DFT results

Ba3RuO5 [Immm] was studied in SevenNet-0 (machine-learned potential), where its formation energy equals -2.1 eV per atom.
Within B3LYP, a neutral sulfur interstitial in ZrSnS2Se2 [Cm] (24-atom cell) is found to have a computed widest gap near the Fermi level of 0.867 eV and a computed gap between filled and empty levels of 0.867 eV.
The (11-20) facet of HgGe2S2 [R-3m] (5.4 Å film) was studied in DFT-HSE06, where its computed band gap equals 1.3 eV.
Within DFT-PBEsol, the (100) facet of Ga8Al3 [C2/m] (8.5 Å film) (remark: doubtful: the cells may differ in a second way, such as a distortion that only some of them made, so their differences needn't come from the stated change) is found to have a surface energy of 0.7 J/m².
Within DFT-PBEsol, the (10-10) facet of Co2Pd [P-62m] (15.5 Å film) is found to have a density of states within about 0.2 eV of the Fermi level of 1.039 states/eV per atom, a spin polarisation near the Fermi level of -71.15 % and a largest spin moment on one atom of 2.000 μB.
Within optB86b-vdW, substitutional hafnium on the bismuth site in anti-ThCr2Si2-type La2BiO2 (11.1% Hf) is found to have a density of states within about 0.4 eV of the Fermi level of 0.308 states/eV per atom.
Rh substituting for Sn in SrSnO3 [Imma] (25% Rh) was studied in DFT-r2SCAN, where its net spin moment of the cell equals 1 μB and its largest spin moment on one atom equals 0.573 μB.
Substitutional aluminum on the titanium site in 1T-TiTe2 [P-3m1] (1 in 9) was studied in MACE-MPA-0 (machine-learned potential) (remark: doubtful: it includes the strain energy of another functional's geometry), where its substitution energy equals 1.6 eV.
Co substituting for Pd (next to 4 Cr and 8 Pd) in CrPd6Ga [P4/mmm] (1 in 24) was studied in DFT-PBEsol, where its substitution energy equals 0.7 eV.
Within DFT-HSE06, a neutral cadmium vacancy (site 2 of 3) in ordered CdS0.2Te0.8 [I-4m2] (30-atom cell) (remark: doubtful: the run may have ended in a false, metastable or unconverged electronic or spin state) is found to have a computed widest gap near the Fermi level of 1.407 eV and a computed gap between filled and empty levels of 0.000 eV.
BaLaNiBiO6 [Cm] was studied in DFT-HSE06, where its computed widest gap near the Fermi level equals 0.424 eV and its computed gap between filled and empty levels equals 0.424 eV.
The (100) facet of Sc2Cu2Sn [P4/mbm] (10.6 Å film) was studied in N12 (remark: doubtful), where its density of states within about 0.2 eV of the Fermi level equals 0.832 states/eV per atom.
The (010) facet of IrF4 [Fdd2] (11.9 Å film) was studied in DFT-HSE06, where its mean distance to the nearest neighbour equals 1.871 Å, its distance between the film's outermost nuclei equals 13.59 Å and its shortest distance between two atoms equals 1.819 Å.
Within DFT-r2SCAN, substitutional palladium on the platinum site (14-fold site) in Pt3Ni4Ge4 [P3m1] (1 in 9) is found to have a substitution energy of -0.1 eV.
A neutral nitrogen vacancy (site 3 of 7) in HfZr5NbN7 [R3m] (42-atom cell) was studied in DFT-r2SCAN, where its mean outward shift of the defect site's first shell of neighbours equals -0.033 Å and its largest shift of a host atom equals 0.081 Å.
Within optPBE-vdW, the (110) facet of CrMn2Co [P4/mmm] (6.0 Å film) (remark: doubtful) is found to have a work function of 4.9 eV.
Pd6Au5In [Immm] was studied in DFT-r2SCAN, where its lattice constant a equals 4.261 Å, its lattice constant b equals 7.247 Å and its lattice constant c equals 12.72 Å.
Substitutional tin on the arsenic site (site 1 of 2) in Ga5N2As2Sb [R3m] (1 in 8) was studied in DFT-PBEsol, where its computed gap between filled and empty levels equals 0.000 eV.
Within vdW-DF2, a neutral Ru vacancy (6-fold site) in Hf4Ru7Si6 [Im-3m] (34-atom cell, from the pure elements) is found to have a formation energy of 3.6 eV.
Rh4PtGa5 [P4/mmm] was studied in DFT-PBEsol, where its formation energy equals -0.7 eV per atom.
1T-Li2NiO2 was studied in MACE-MPA-0 (machine-learned potential), where its volume equals 9 Å³ per atom. In the lab, Li2NiO2 (Immm) shows a volume of 9.39 Å³/atom (diffraction).
Substitutional lanthanum on the strontium site in SrPt2In2 [P21/m] (12.5% La) was studied in DFT-r2SCAN, where its density of states within about 0.4 eV of the Fermi level equals 0.466 states/eV per atom.
Within vdW-DF2, substitutional bromine on the tellurium site in ordered CdS0.6Te0.4 [Cm] (1 in 6) is found to have a computed gap between filled and empty levels of 0.000 eV.
The (110) facet of WCrB2 [I41md] (5.3 Å film) was studied in DFT-r2SCAN, where its work function equals 4.9 eV.